rVV10 gives Hf$_3$SnSe$_8$ (#10) an average volume per atom of 26.3 Å³/atom.

r2SCAN+D3(BJ) gives Ga8Te5S3 (Pm) an average volume per atom of 27.2 Å³/atom.

PET-OMAD-S (machine-learned potential) gives HfTa$_6$Mo$_2$ (#12) an average volume per atom of 17.4 Å³/atom.

DFT (PBEsol) gives V$_2$CuNi (#12) an average volume per atom of 11.7 Å³/atom.

Stillinger-Weber (force field) gives Cd$_3$Zn$_2$S$_2$Te$_3$ (#160) an average volume per atom of 27.5 Å³/atom.

rev-vdW-DF2 gives ordered Hf$_{0.5}$Ti$_{0.5}$Te$_2$ (#10) an average volume per atom of 28.1 Å³/atom.

MACE-MPA-0 (machine-learned potential) gives Pt6Ni5P (Immm) an average volume per atom of 13.4 Å³/atom.

DFT (PBEsol) gives K2NaBi (P63/mmc) an average volume per atom of 38.8 Å³/atom.

r2SCAN+SOC predicts that Cs$_2$TcFCl$_5$ (#107) has an average volume per atom of 29.6 Å³/atom.

PET-OMAD-S (machine-learned potential) gives InGa2AlN2P2 (Pm) an average volume per atom of 16.6 Å³/atom.

r2SCAN+D3(BJ) predicts that InSe$_3$ (#1) has an average volume per atom of 29.0 Å³/atom.

EAM (force field) predicts that Zr$_2$AuAl$_2$ (#127) has an average volume per atom of 20.3 Å³/atom.

PET-OMat-S (machine-learned potential) gives Ti$_4$PdZn (#123) an average volume per atom of 16.3 Å³/atom.

r2SCAN+D3(BJ)-ATM predicts that ZnSiO$_3$ (#30) has an average volume per atom of 8.6 Å³/atom. As measured, ZnSiO3 (C2/c) has a volume of 11.05 Å³/atom (diffraction).

r2SCAN meta-GGA predicts that HfPd2O6 (P-31m) has an average volume per atom of 11.1 Å³/atom.

DFT-LDA gives SnTe$_3$ (#129) an average volume per atom of 30.9 Å³/atom.